MACE-MPA-0 (machine-learned potential) gives triclinic Mg4SnGeSi2N8 (space group P1) an atomic volume of 12.1 Å³ per atom.
HSE06 gives monoclinic Y2ScAlN4 (space group Cm) a calculated bandgap of 2.86 eV.
HSE06@PBE predicts that orthorhombic Li8SiGeO8 (space group Amm2) has a calculated bandgap of 6.28 eV.
PET-MAD-S 1.6 (machine-learned potential) predicts that the (11-20) surface of PtCuAl4 (space group R-3m) (4.1 Å film) has a surface energy per unit area of 1.45 J m-2.
PBEsol gives the hexagonal MnFe3(11-20) surface (space group P-6m2) (6.1 Å thick film) (remark: doubtful) an electronic density of states near the Fermi level (within about 0.2 eV) of 2.061 states/eV per atom.
PBEsol predicts that Sb substituting for Te in a sheet of B2CTe (25% Sb) (remark: doubtful: differences from other cells or methods may come from unequal k-meshes, smearings or other settings) has an electronic density of states near the Fermi level (within about 0.4 eV) of 0.202 states/eV per atom.
PBEsol predicts that the trigonal Cu2InScO4(11-20) surface (space group P-3m1) (8.1 Å thick film) has a calculated bandgap of 0.53 eV.
MACE-MPA-0 (machine-learned potential) predicts that the orthorhombic lanthanum gallate(001) surface (space group Pnma) (8.3 Å thick film) has a surface energy per unit area of 1.02 J m-2.
r2SCAN gives the monoclinic Pt2NiCd(010) surface (space group C2/m) (5.5 Å thick film) (remark: doubtful: it includes the strain energy of another functional's geometry) a surface energy per unit area of 1.74 J m-2.
PBEsol gives the B1 aluminum nitride(110) surface (10.0 Å thick film) a calculated minimum vertical band gap of 1.095 eV. When AlN (F-43m) is measured, the smallest direct gap is 5.93 eV (film, spectroscopic ellipsometry).
PBE gives monoclinic Li2TaNbO6 (space group C2) (remark: doubtful: it includes the strain energy of another functional's geometry) an energy relative to the composition-weighted average of LiNbO3 and LiTaO3 in their C2/m forms of 0.767 meV per atom.
PET-MAD-S 1.6 (machine-learned potential) predicts that trigonal Ta2NbC3 (space group P-3m1) has an atomic volume of 11.2 Å³ per atom.
PET-OMat-S (machine-learned potential) gives Al3InN4 (space group Pm-3m) an atomic volume of 9.8 Å³ per atom.
PBEsol gives Ga substituting for Ge (6-fold site) in MgGeO3 (space group Cm) (16.7% Ga) a calculated energy gap between occupied and unoccupied states of 0.000 eV.
PBE gives rhombohedral zinc silicon nitride (ZnSiN2) (space group R3m) (with -1% equibiaxial strain parallel to (0001) in the ordered crystal's frame) a calculated max. energy gap near E_F of 0.659 eV and a calculated energy gap between occupied and unoccupied states of 0.659 eV.
PET-OMAD-S (machine-learned potential) predicts that trigonal ordered Ta0.5Nb0.5N (space group P-3m1) has a formation enthalpy of -1.16 eV atom⁻¹.
PBEsol gives the hcp nickel(10-10) surface (8.5 Å thick film) a net magnetic moment μ of 0.67 μB/atom.
MACE-MPA-0 (machine-learned potential) gives monoclinic lanthanum lutetium oxide (LaLuO3) (space group P21/m) a formation enthalpy of -3.65 eV atom⁻¹.
r2SCAN predicts that orthorhombic ordered Mg0.75Zn0.25F2 (space group Immm) has an electron effective mass m* of 0.54 m₀.
PBEsol+D3 predicts that face-centered cubic gold has a calculated bandgap of 0.00 eV. Experiment gives it a band gap of 0 eV (a metal, no gap).
LDA predicts that Ag2NiSn (space group P4/nmm) (remark: doubtful: it includes the strain energy of another functional's geometry) has a formation enthalpy of -0.03 eV atom⁻¹.
PBEsol predicts that ZrN (space group Cmcm) (under -1.5% of biaxial strain in the (11-20) plane) has a unit-cell parameter a of 3.193 Å, a b-axis lattice constant of 5.400 Å and a length of lattice vector c of 5.360 Å.
PBE predicts that Al4GeO8 (space group C2/m) has an atomic volume of 10.3 Å³ per atom.
r2SCAN gives cubic aluminum (Al) (space group Fm-3m) a unit-cell parameter a of 3.994 Å. In experiments on it, a = 4.05 Å (298 K, 99.996% purity).
PBEsol predicts that ZrSi2-type hafnium digermanide has a formation enthalpy of -0.57 eV atom⁻¹.
r²SCAN+D3(BJ) predicts that neutral V(Pt) (next to 6 Te) in trigonal PtSTe (space group P-3m1) (24-atom host supercell, chemical potentials taken from the elemental phases) has an energy of formation of 1.68 eV.
HSE06 gives the tetragonal ordered Sc0.75Ga0.25N(100) surface (space group I4/mmm) (6.7 Å thick film) a calculated bandgap of 2.16 eV.
r2SCAN gives tetragonal Ga3AsSb2 (space group I-4m2) a calculated max. energy gap near E_F of 0.279 eV and a calculated energy gap between occupied and unoccupied states of 0.279 eV.
PBE gives a neutral Mg vacancy (site 1 of 2) in Mg3FeB8 (space group Cmmm) (24-atom cell) a mean radial shift ⟨Δr⟩ of the defect's first neighbours (negative if inward) of 0.047 Å and a largest atomic shift in the host crystal of 0.119 Å.
r²SCAN+rVV10 gives the tetragonal AlSc2N3(001) surface (space group I4/mmm) (6.5 Å thick film) an E_vac − E_VBM of 3.11 eV.
PBEsol gives the rhombohedral NaBiTe2(11-20) surface (space group R3m) (5.2 Å thick film) a surface energy per unit area of 0.20 J m-2.
PBE0 predicts that Cd(Al) in rhombohedral LaYAl2O6 (space group R32) (substituted fraction x = 1/8) (remark: doubtful: the cell's symmetry or starting geometry may have kept it from a lower structure) has a calculated max. energy gap near E_F of 5.811 eV, a calculated energy gap between occupied and unoccupied states of 0.000 eV and a largest atomic spin magnetic moment of 0.123 Bohr magnetons.